Simulation summary

| crystal | space group | system | lab value | functional | volume [Å³/atom] |
|---|---|---|---|---|---|
| TiNbC2 | I41/amd | - | - | DFT (r2SCAN) | 10.7 |
| trigonal Cs2 Ga2 O7 Sb2 | P-3m1, #164 | - | - | DFT (r2SCAN) | 20.6 |
| hexagonal Co12 P7 Sc2 | P-6, #174 | - | - | DFT (r2SCAN) | 11.3 |
| Cu2Zn | P-3m1 | - | - | DFT (r2SCAN) | 12.2 |
| cubic Pd1 S1 Sn1 | P213, #198 | - | - | r2SCAN+rVV10 | 19.3 |
| cubic Fe3 Zn1 | Fm-3m, #225 | - | - | DFT (r2SCAN) | 12.2 |
| Cu3NiO6 | P2/m | - | - | DFT (r2SCAN) | 9.4 |
| orthorhombic C1 Zn1 Zr3 | Cmcm, #63 | - | - | DFT (r2SCAN) | 17.8 |
| tetragonal Sb1 Zr3 | I-4, #82 | NM calculation | - | DFT (r2SCAN) | 23.2 |
| orthorhombic Ba1 Er2 Te4 | Pnma, #62 | - | volume 34.43 Å³/atom (diffraction) | r2SCAN+rVV10 | 34.5 |
| tetragonal In1 La2 O2 | I4/mmm, #139 | - | - | r2SCAN+rVV10 | 23.4 |
| fcc In | - | NM calculation | In (I4/mmm): volume 25.49 Å³/atom (diffraction) | r2SCAN+rVV10 | 25.6 |
| RhSn8Ge15O48 | P1 | - | - | DFT (r2SCAN) | 13.2 |
| orthorhombic K2 O2 | Cmce, #64 | - | volume 19.10 Å³/atom (diffraction) | DFT (r2SCAN) | 18.8 |
| monoclinic Er1 F5 Sr1 | P21/c, #14 | - | - | r2SCAN+rVV10 | 13.1 |
| monoclinic Cu16 Hg7 Rh1 S8 Si8 Te24 | Cm, #8 | - | - | r2SCAN+rVV10 | 24.9 |
| cubic Ga5 O12 Sc3 | Ia-3d, #230 | - | - | DFT (r2SCAN) | 10.7 |
| CaSnSe2 | R-3m | - | - | r2SCAN+rVV10 | 26.8 |
| tetragonal F6 K2 Mg1 Zn1 | P4/mmm, #123 | - | - | r2SCAN+rVV10 | 12.7 |
| K2NiF4-type Sr2TiO4 | - | - | volume 13.58 Å³/atom (diffraction) | hybrid DFT (HSE06) | 13.5 |
| triclinic Cu1 Fe1 O3 | P-1, #2 | - | - | r2SCAN+U+rVV10 | 10.4 |
| hexagonal Al1 Ti1 Zr1 | P63/mmc, #194 | NM calculation | - | DFT (r2SCAN) | 18.7 |
| orthorhombic Sc3 Se1 | Pnma, #62 | - | - | r2SCAN+rVV10 | 21.6 |
| Cu2HgSnSe2S2 | C2 | - | - | DFT (r2SCAN) | 22.9 |
| Li2CaTiO4 | I-42m | - | - | r2SCAN+rVV10 | 10.9 |
| BiZr4Te3 | P-6m2 | - | - | DFT (r2SCAN) | 24.6 |
| monoclinic Ca2 Fe1 N2 | C2/m, #12 | - | - | DFT (r2SCAN) | 15.6 |
| orthorhombic Br1 Cl1 Sr1 | Pnma, #62 | - | - | DFT (r2SCAN) | 27.7 |
| wurtz-stannite Li2CdSnS4 | - | - | volume 22.48 Å³/atom (296 K, diffraction) | r2SCAN+rVV10 | 22.4 |
| GeSiS4 | I-4 | - | - | r2SCAN+rVV10 | 22.5 |
| Zr3In2Al | P4/mmm | - | - | r2SCAN+rVV10 | 20.8 |
| TiV3N4 | Pm-3m | no spin | - | DFT (r2SCAN) | 8.8 |